DFT results

Formula; Space group; Functional; Result; experiment
Pt4B3; C2/c; r²SCAN; energy width ΔE of the hyperbolic window 0.00 eV; -
pyrite-type PtAs₂; -; PBE0; formation energy from the elements -0.66 eV atom⁻¹; formation enthalpy -175.7 kJ/mol (powder, 298 K, torsion effusion decomposition pressures)